formula; symmetry; case; theory; remark; result; experimental value
AsAt3; R-3; -; rev-vdW-DF2; -; V/N 39 Å³ per atom; -
C4H12Br4FeP; F-43m; biaxial ε_∥ = +2%, (001) plane; TASK; -; maximum atom-resolved spin moment 3.994 Bohr magnetons; -
barium calcium tin oxide (BaCaSn2O6); P4/mmm; -; HSE06@PBE; -; calculated lowest direct bandgap 3.724 eV; -
GaAl3P3Sb; R3m; -; MACE-MPA-0 (machine-learned potential); -; lowest zone-center optical phonon frequency (negative if imaginary) 90.38 cm^-1; -
Cu2Ga2SeTe3; P1; -; PBEsol; doubtful: it relaxed to a cell whose proportions differ from the given one's by over 8%; calculated E_g 0.3 eV; -
potassium palladium telluride (K2PdTe2); Cmc21; -; LDA; doubtful: it includes the strain energy of another functional's geometry; ΔE_f -0.8 eV per atom; -
molybdenum vanadium rhenium sulfide (Mo2VReS8); Imm2; biaxial ε_∥ = -1.2%, (010) plane; r2SCAN+D3(BJ); -; calculated E_g 0.8 eV; -
In3GaSe3S; Cm; +1% biaxial strain in the (100) plane; MACE-MPA-0+D3(BJ) (machine-learned potential); -; "E_strained − E_unstrained 1.691 meV atom⁻¹; mean in-plane normal stress in the tension-positive convention 0.939 GPa"; -
MnCoZrSi2; I-4m2; -; HSE12s; -; "mean density of states in a window of roughly ±0.2 eV centred on E_F 0.206 states/eV per atom; spin polarisation in the vicinity of the Fermi level 17.27 %; maximum atom-resolved spin moment 3.625 Bohr magnetons"; -
Cd3S2Se; C2/c; -; revM06; -; calculated E_g 2.5 eV; -
carbon bisulfide; Pbcn; -; HSE06+D3; -; V/N 30 Å³ per atom; -
scandium indium sulfide (Sc2InS); P63/mmc; -; PET-OMat-S (machine-learned potential); -; "elastic stiffness constant C44 45.64 GPa; Voigt-Reuss-Hill Poisson ratio ν_VRH 0.297; aggregate compressional wave velocity V_P 5.007 km s⁻¹; transverse sound velocity v_t of the polycrystalline aggregate 2.691 km s⁻¹; elastic-constant Debye temperature T_D 323.2 K"; -
intermetallic Pt2NiGa; P4/mmm; -; MS-B86bl; -; "mean density of states in a window of roughly ±0.2 eV centred on E_F 0.465 states/eV per atom; ⟨v_F⟩ 3.474 10⁵ m/s; spin polarisation in the vicinity of the Fermi level -40.89 %; maximum atom-resolved spin moment 0.678 Bohr magnetons"; -
RbLi2CrO4; I-42m; no spin; vdW-DF-cx; doubtful: it includes the strain energy of another functional's geometry; energy referenced to the state obtained from a ferromagnetic (FM) initial guess 247.5 meV per Cr atom; -
Y2C3N6; C2/m; biaxial ε_∥ = +2.4%, (001) plane; r2SCAN; -; "a-axis lattice constant 14.64 angstrom; lattice parameter b 3.865 angstrom; cell parameter along the c axis 5.191 angstrom; ρ 3.393 g/cm³; average nearest-neighbour interatomic distance 1.427 angstrom; min. C–1NN distance 1.214 angstrom"; -
intermetallic RuCu8; I4/mmm; -; GFN1-xTB (tight binding); without LO-TO splitting; maximum zone-center phonon frequency (no LO-TO splitting) 146 cm^-1; -
W2SSe2Te; P3m1; biaxial ε_∥ = +1.6%, (0001) plane; evGW0@r2SCAN; -; calculated E_g 0.9 eV; -
Sn5Se4Te; I4/mmm; -; PBEsol; -; "reflectivity at 589 nm 67.92 %; n(589 nm) 4.301; extinction coefficient at 589 nm 5.052; n(193 nm) 1.297; extinction coefficient at 193 nm 1.757"; -
Ti4W5; I4/mmm; -; LDA; -; mean density of states in a window of roughly ±0.2 eV centred on E_F 1.266 states/eV per atom; -
Na2UO4; I4/mmm; -; HSE06; -; calculated E_g 4.1 eV; -
Y3ScO6; R3; +0.8% uniaxial strain along [0001]; HSE06; doubtful; reciprocal of the direction-averaged inverse hole effective mass 2.445 m0; -
magnesium lead zinc telluride (MgPb2ZnTe4); P3m1; -; HSE06; -; calculated lowest direct bandgap 1.879 eV; -
C3H6N8; P-1; P = 0.5 GPa; PET-OMAD-S+D3(BJ) (machine-learned potential); -; V/N 8 Å³ per atom; C3H6N8 (P-1) at ambient pressure: volume = 8.57 Å³/atom (150 K, diffraction)
C23H12F3NO6S4; P-1; at 2 GPa; OFR2; -; reciprocal of the direction-averaged inverse hole effective mass 4.223 m0; -